First-principles data

PET-OMAD-S (machine-learned potential) run on Ca2CdZnS4 (P4/mmm) finished: average volume per atom = 20.3 Å^3/atom
DFT-PBE run on Zr9Fe2Sb4 (P4/mbm) finished: enthalpy of formation = -0.50 eV per atom
PBE+U run on MgV2C4O12 (C2) finished: average volume per atom = 11.0 Å^3/atom
DFT-r2SCAN run on Pd2Ge (P63/mmc) finished: average volume per atom = 15.0 Å^3/atom
GFN1-xTB (tight binding) run on SnSi5C4Ge2 (P3m1) finished: N(E) within ~0.4 eV of E_F = 0.091 states/eV per atom
PET-OMat-S (machine-learned potential) run on Pr2CuS4 (I4/mmm) finished: average volume per atom = 21.6 Å^3/atom
DFT (LDA) run on sinoite (Si2N2O), at 8 gigapascals finished: lowest Γ-point phonon frequency excluding acoustic modes (imaginary reported as negative) = 210.4 cm-1
GW (G0W0 from PBEsol) run on Ca2ZnN2 (I4/mmm) finished: calculated band gap E_g = 1.64 eV [observed: band gap = 1.6 eV (crystalline Ca2ZnN2, powder)]
DFT-PBEsol run on CdInAlO4 (R3m), +1.5% biaxial strain in the (0001) plane finished: lowest Γ-point phonon frequency excluding acoustic modes (imaginary reported as negative) = 69.94 cm-1
DFT-PBE run on ZrWO5 (Pmn21) finished: average volume per atom = 14.8 Å^3/atom
DFT (LDA) run on VSn2PtS8, 2D sheet, under an in-plane biaxial strain of +0.8% finished: work function Φ = 6.09 eV
revPBE+D3(BJ) run on ordered GaSe0.5S0.5, 2D sheet finished: enthalpy of formation = -0.58 eV per atom
DFT-PBEsol run on 4H-ZnSe (P63mc) finished: density ρ = 5.348 g cm⁻³, nearest-neighbor distance averaged over all atoms = 2.440 Å, a = 3.983 Å, c lattice constant = 13.05 Å, mean bond length between the Se site and its 4 nearest neighbours = 2.442 Å [observed: ZnSe (zincblende, F-43m): density = 5.27 g/cm³]
PBE0 run on cuprite (Cu2O), biaxially strained by +1% in the (111) plane (remark: doubtful: it includes the strain energy of another functional's geometry) finished: E_strain = 0.721 meV/atom
PBE+D3(BJ) run on Mg2PCl (R3m) finished: enthalpy of formation = -0.87 eV per atom
PET-OMat-S (machine-learned potential) run on Ga2AlSb3 (Cc) finished: energy relative to the ordered Imm2 structure = 0.008 meV/atom
DFT-PBEsol run on cubic perovskite BaRuO3 finished: enthalpy of formation = -1.85 eV per atom
PET-MAD-S 1.6 (machine-learned potential) run on ordered Ge0.125Si0.875 (Pm), [001] axis strained uniaxially by -2.4% finished: E_strain = 5.322 meV/atom, applied uniaxial stress (σ > 0 for tension) = -3.496 GPa
DFT-PBEsol run on Al6Sb5As (Pm) finished: hole conductivity effective mass (directional harmonic mean) = 0.174 mₑ
DFT-PBEsol run on Ga3PAsBi (Imm2), lattice fixed to that of In3PAsBi (remark: doubtful) finished: N(E) within ~0.2 eV of E_F = 0.127 states/eV per atom
DFT-PBEsol run on Ti3Si3N8 (P-6) finished: CBM effective mass = 1.19 mₑ
PET-MAD-S 1.6 (machine-learned potential) run on ordered Mg0.5Zn0.5Te (P-4m2) finished: average volume per atom = 31.0 Å^3/atom
vdW-DF-cx run on Ru3Ni2 (P4/mmm) finished: N(E) within ~0.2 eV of E_F = 1.338 states/eV per atom
revTPSS run on hexagonal FeSe finished: magnetic moment per atom = 1.23 μB per atom